Calculated properties

K2ZrMoO6 (space group Fm-3m, no. 225) by r2SCAN => cell volume per atom 13 Å^3/atom
PbBiAs (space group P3m1, no. 156) by r²SCAN+rVV10 => cell volume per atom 30 Å^3/atom
MgBe2Cl6 (space group C222) by r2SCAN => cell volume per atom 23 Å^3/atom
pyrite-type MgSe2 (space group Pa-3, no. 205) by r²SCAN+rVV10 => cell volume per atom 22 Å^3/atom
NbWO5(OH) (space group P1, no. 1) by r²SCAN+rVV10 => cell volume per atom 12 Å^3/atom
Cs3AuO (space group P6_3/mmc, no. 194) by r2SCAN => cell volume per atom 38 Å^3/atom [measured: volume 37.49 Å³/atom (diffraction)]
PbBiOF3 (space group Pmm2, no. 25) by r²SCAN+rVV10 => cell volume per atom 16 Å^3/atom
TiH (space group Fm-3m) by r²SCAN+rVV10 => cell volume per atom 9 Å^3/atom
Rb3SnBiH2 (space group R3m, no. 160) by r²SCAN+rVV10 => cell volume per atom 33 Å^3/atom
Na3Sb2Br9 (space group C2, no. 5) by r²SCAN+rVV10 => cell volume per atom 32 Å^3/atom
Mo2Al (space group I4/mmm, no. 139) by r2SCAN => cell volume per atom 15 Å^3/atom
FeRh3 (space group I4/mmm) by r2SCAN => cell volume per atom 13 Å^3/atom
PaSc2Zr4Ir3 (space group P4/mbm, no. 127) by r2SCAN => cell volume per atom 22 Å^3/atom
Ca3Au3BiAs2 (space group P-62m, no. 189) by r2SCAN => cell volume per atom 23 Å^3/atom
RhPdH2 (space group P4/nmm, no. 129) by PBEsol => cell volume per atom 8 Å^3/atom
Ba2Hg (space group I4/mmm, no. 139) by r²SCAN+rVV10 => cell volume per atom 44 Å^3/atom [measured: volume 44.66 Å³/atom (diffraction)]
NbSe2Br2 (space group P-1) by r²SCAN+rVV10 => cell volume per atom 26 Å^3/atom [measured: volume 26.08 Å³/atom (diffraction)]
Rh3Se8 (space group R-3, no. 148) by r2SCAN => cell volume per atom 20 Å^3/atom [measured: volume 19.54 Å³/atom (diffraction)]
LaPt (space group Fm-3m) by r²SCAN+rVV10 => cell volume per atom 27 Å^3/atom
LaHgBi2 (space group P4/nmm) by r2SCAN => cell volume per atom 30 Å^3/atom
KLiSiF6 (space group F-43m, no. 216) by r²SCAN+rVV10 => cell volume per atom 12 Å^3/atom
Mg3Pb (space group Pm-3m) by r2SCAN => cell volume per atom 23 Å^3/atom
NbVO5 (space group P21/m) by r²SCAN+rVV10 => cell volume per atom 12 Å^3/atom
SnI2 (space group Pnma, no. 62) by optB88-vdW => cell volume per atom 41 Å^3/atom